Calculations on substitutional Se on the Br site in Br6 Mg2 V1 in P-31m (5.56% Se) with r²SCAN yield a lattice constant a of 6.616 Å, a lattice constant c of 5.980 Å, a mean distance from the doped site to its 3 nearest neighbours of 2.556 Å and a change in volume per atom of -0.666 %. With SevenNet-0 (machine-learned potential), we obtain for Li3GaAl2O6 in C2/m a volume of 8.6 Å³ per atom. With GGA-PBE, we obtain for Mn1 Sn2 in I4/mcm a density of states within about 0.2 eV of the Fermi level of 0.493 states/eV per atom, a spin polarisation near the Fermi level of -27.08 % and a largest spin moment on one atom of 2.619 μB. In the lab, it shows an ordered moment of 2.33 μB (for Mn, neutron diffraction). Calculations on Mo2 N3 W1(11-20) in P-6m2 (4.3 Å film) with GGA-PBEsol yield a work function of 4.28 eV. Calculations on a sheet of Hf4ZrSe10 in C2/m (2 layers) with r2SCAN+D3(BJ) yield a hole mass (harmonic mean over directions) of 0.199 m_e. With DFT-LDA, we obtain for a neutral interstitial Cu atom in Cd1 P2 Si1 in P3m1 (36-atom cell, from the pure elements) a defect formation energy of 0.01 eV. Calculations on Nb1 S5 Se1 W2 in Cm with PBE+D3(BJ) yield a lattice constant a of 12.07 Å, a lattice constant b of 3.233 Å, a lattice constant c of 9.560 Å, a density of 7.173 g/cm³, a mean distance to the nearest neighbour of 2.423 Å and a β of the conventional cell of 119.7 °. With MACE-MPA-0 (machine-learned potential), we obtain for neutral antisite Co on the Si sublattice (next to 4 Ni) in Co1 Ni2 Si6 in P-3m1 (36-atom cell, from the pure elements) a defect formation energy of -0.08 eV.